{"formula": "MnNiSi4", "sg": "P4/mmm", "xc": "WC", "density of states within about 0.2 eV of the Fermi level [states/eV per atom]": 0.495}
{"formula": "zinc telluride (ZnTe)", "sg": "P-3m1", "experimental value": "ZnTe (F-43m): volume 28.22 Å³/atom (diffraction)", "xc": "HSE06+D3(BJ)", "volume [Å³/atom]": 26.6}
{"formula": "Ba2GeSe4", "sg": "P21/m", "xc": "r²SCAN", "shortest distance from Ge to its first shell of neighbours [Å]": 2.343, "longest distance from Ge to its first shell of neighbours [Å]": 2.363}
{"formula": "WNi4Al", "sg": "F-43m", "case": "lattice fixed to that of WMn4Al", "xc": "HSE06", "density of states within about 0.2 eV of the Fermi level [states/eV per atom]": 0.584, "spin polarisation near the Fermi level [%]": -24.16}
{"formula": "C7H4NiO2S7", "sg": "C2/c", "case": "under an applied pressure of 4 GPa", "xc": "HSE06+D3(BJ)", "calculated smallest direct gap [eV]": 0.716, "hole mass (harmonic mean over directions) [m_e]": 2.935}
{"formula": "Ba6ZrO8", "sg": "Fm-3m", "xc": "SevenNet-l3i5 (machine-learned potential)", "bulk modulus [GPa]": 71}
{"formula": "Hf3ZrRu4", "sg": "Fmmm", "xc": "PET-OMAD-S (machine-learned potential)", "bulk modulus [GPa]": 193}
{"formula": "HfZrSi2C4", "sg": "P3m1", "xc": "HSE06+BSE", "median energy of the optical transitions [eV]": 4.333}
{"formula": "C5H13Cl3N2Cd", "sg": "P21", "xc": "HSE06+D3", "density [g/cm³]": 1.932, "mean distance to the nearest neighbour [Å]": 1.275, "lattice constant a [Å]": 6.975, "lattice constant b [Å]": 8.269, "lattice constant c [Å]": 9.846, "β of the conventional cell [°]": 104.4}
{"formula": "C2H6Mg", "sg": "P21/c", "xc": "HSE06+D3", "calculated band gap [eV]": 4.87}
{"formula": "Li4Zn5", "sg": "I4/mmm", "xc": "PBEsol", "formation energy [eV/atom]": -0.14}
{"formula": "HfCr4In3", "sg": "P4/mmm", "xc": "HSE06", "remark": "doubtful: it relaxed to a cell whose proportions differ from the given one's by over 8%", "density of states within about 0.2 eV of the Fermi level [states/eV per atom]": 0.395, "spin polarisation near the Fermi level [%]": 13.54, "shear modulus (Hill average) [GPa]": 28.76, "Young's modulus (Hill average) [GPa]": 76.33, "elastic constant C11 [GPa]": 87.34, "elastic constant C12 [GPa]": 64.92}
{"formula": "C6H12N2PdS4", "sg": "P-1", "case": "under an applied pressure of 3 GPa", "xc": "rVV10", "hole mass (harmonic mean over directions) [m_e]": 2.189}
{"formula": "HfTaSe4", "sg": "P-3m1", "case": "on the lattice of TaPtSe4", "xc": "HSE06+D3(BJ)", "density of states within about 0.2 eV of the Fermi level [states/eV per atom]": 0.312}
{"formula": "Sc3As2Te", "sg": "P-3m1", "xc": "r²SCAN", "formation energy [eV/atom]": -1.57}
{"formula": "AgCd2GaS4", "sg": "Pm", "xc": "optB88-vdW", "remark": "doubtful: it includes the strain energy of another functional's geometry", "formation energy [eV/atom]": -0.60}
{"formula": "NiAs-type titanium monoselenide", "sg": "P63/mmc", "experimental value": "volume 17.06 Å³/atom (diffraction)", "xc": "r²SCAN", "volume [Å³/atom]": 17.2}
{"formula": "ordered Hf0.5Ti0.5NiSi", "sg": "R3m", "case": "-0.5% isotropic strain within the (0001) plane", "xc": "r²SCAN", "electron effective mass [m_e]": 0.78}
{"formula": "Hf6InBi", "sg": "Pm-3", "xc": "PBEsol", "volume [Å³/atom]": 21.4}
{"formula": "Ir2Rh3Ag", "sg": "P3m1", "case": "+0.75% uniaxial strain along [0001]", "xc": "SCAN+rVV10", "remark": "doubtful: the cell isn't fully relaxed", "density of states within about 0.2 eV of the Fermi level [states/eV per atom]": 1.092, "energy relative to the unstrained cell [meV/atom]": 0.738, "uniaxial stress, positive in tension [GPa]": 2.196}
{"formula": "PuZn2", "sg": "Fd-3m", "xc": "PBEsol", "formation energy [eV/atom]": -0.27}
{"formula": "ε1-copper germanide", "case": "-2% uniaxial deformation along [100]", "xc": "PBEsol", "density of states within about 0.2 eV of the Fermi level [states/eV per atom]": 0.276, "energy relative to the unstrained cell [meV/atom]": 2.458, "uniaxial stress, positive in tension [GPa]": -3.025}
{"formula": "Co2NiAg", "sg": "P21/m", "xc": "PBEsol", "remark": "without LO-TO splitting", "highest zone-center phonon [cm-1]": 280}
{"formula": "C12H6N2O2S", "sg": "P21/c", "xc": "rVV10", "remark": "doubtful: the result may have an error that comes from the set-up or the analysis", "hole mass (harmonic mean over directions) [m_e]": 3.196}